Simulation summary

crystal & symmetry & case & functional & result & lab value \\
\hline
Mg2IrH7 & Fm-3m & - & r²SCAN & density 5.60 g cm⁻³; formation energy ΔE$_{cp}$ relative to the most competing phases 162 meV atom⁻¹; cohesive energy 2.91 eV per atom & - \\
B1 C2 Ge1 V4 & P$\bar{6}$m2, #187 & - & r²SCAN & rigidity modulus 158 GPa; elastic modulus (E) 388 GPa & - \\
Cs1 N1 O4 P2 & Cm, #8 & - & r²SCAN & enthalpy of formation -2.00 eV per atom & - \\
As3 Ca4 Y1 & I4/mcm, #140 & - & GGA-PBE & enthalpy of formation -1.02 eV per atom & - \\
O6 P2 Zn1 & Aea2, #41 & - & r²SCAN & density 2.24 g cm⁻³; formation energy ΔE$_{cp}$ relative to the most competing phases 34 meV atom⁻¹; cohesive energy 4.99 eV per atom & O6 P2 Zn1 (amorphous): density 2.88 g/cm³ (melt-quenched glass) \\
cobaltite (CoAsS) & - & - & GGA-PBE & net magnetic moment μ 0.00 μB/atom & - \\
B2 Co1 O4 & I$\bar{4}$, #82 & double counting: following, kelvin: 600 & PBEsol+DMFT at 600 K & share of the density of states projected onto magnetic ions at the poorer gap edge in dynamical mean-field theory (0 if there is no gap or a wide band sets it) 90 %; average long-lived magnetic moment of the Co atoms from DMFT 2.9 μ_B & - \\
Be2 C2 O1 Sc2 & R$\bar{3}$m, #166 & - & r²SCAN & volume 9.7 Å3/atom & - \\
matlockite-type SrClF & P4/nmm, #129 & - & r2SCAN0 & volume 19.6 Å3/atom & volume 19.74 Å³/atom (diffraction) \\
Cs2RhH5 & Cmcm & - & HSE & computed energy band gap 2.39 eV & - \\
Ni4 Si2 Sr1 & I4/mcm, #140 & - & r²SCAN & rigidity modulus 41.4 GPa; elastic modulus (E) 113 GPa & - \\
CmHfTaO$_{6}$ & P$\bar{1}$, #2 & - & r²SCAN & enthalpy of formation -3.53 eV per atom & - \\
LiSrYF6 & P3 & - & r²SCAN & net magnetic moment μ 0.00 μB/atom & - \\
Cr2 F6 Li1 & Cccm, #66 & - & r2SCAN+U & density 3.21 g cm⁻³; formation energy ΔE$_{cp}$ relative to the most competing phases 97 meV atom⁻¹ & - \\
Co1 Ga1 Hf1 & P$\bar{6}$2m, #189 & - & r²SCAN & bulk modulus B 156 GPa & - \\
Ag3 As2 K3 & R$\bar{3}$m, #166 & - & r²SCAN & net magnetic moment μ 0.00 μB/atom & - \\
Ge2SeS & Pmc21 & - & HSEsol & enthalpy of formation -0.24 eV per atom & - \\
F6 Hf1 Rb2 & P$\bar{3}$m1, #164 & - & HSE & computed energy band gap 9.66 eV & - \\
Mo2NiB2 & P4/mbm & - & r²SCAN & enthalpy of formation -0.44 eV per atom & - \\
Fe2 H1 O4 & C2/m, #12 & - & r2SCAN+rVV10 & volume 8.7 Å3/atom & - \\
Ni2MnGe & I4/mmm & - & r²SCAN & density 8.43 g cm⁻³; formation energy ΔE$_{cp}$ relative to the most competing phases 11 meV atom⁻¹; cohesive energy 4.40 eV per atom; N(E$_{F}$) 0.38 per eV per atom & - \\
Cr1 H5 N2 & C2/c, #15 & - & r2SCAN+rVV10 & enthalpy of formation -0.39 eV per atom & - \\
Be2 Ni1 Si1 W2 & C2/m, #12 & - & r²SCAN & volume 11.2 Å3/atom & - \\
Y2Rh2In & P4/mbm & - & GGA-PBE & net magnetic moment μ 0.00 μB/atom & - \\
NaCeSe2 & R-3m & - & r²SCAN & bulk modulus B 37 GPa & - \\
H1 Sb1 V3 & Ama2, #40 & - & r²SCAN & enthalpy of formation -0.25 eV per atom & - \\
ScNi4Sb & F-43m & - & r²SCAN & highest magnetic moment on any atom 0.26 μ_B; μ_0M_s 0.12 T; modulus of the electron spin polarization P(E$_{F}$) 31 %; energy advantage of parallel spin alignment over the best alternative arrangement 1.8 meV per magnetic atom & - \\
Co3 Nb2 Ni1 & P6$_{3}$/mmc, #194 & no spin & r²SCAN & volume 12.5 Å3/atom & - \\
Au1 Cs3 O2 & Ibam, #72 & - & HSE & computed energy band gap 2.70 eV & - \\
Gd1 H5 Y2 & I$\bar{4}$m2, #119 & - & r²SCAN & volume 13.4 Å3/atom & - \\
δ′-SrSiO$_{3}$ & P2$_{1}$/c, #14 & - & r²SCAN & enthalpy of formation -3.25 eV per atom & SrSiO3 (C2/c): formation enthalpy -389.8 kcal/mol, or -3.381 eV/atom (298 K) \\
B4 Eu1 Re4 & P4$_{2}$2$_{1}$2, #94 & - & GGA-PBE & highest magnetic moment on any atom 6.48 μ_B; μ_0M_s 0.65 T; modulus of the electron spin polarization P(E$_{F}$) 29 %; energy advantage of parallel spin alignment over the best alternative arrangement 0.0 meV per magnetic atom & - \\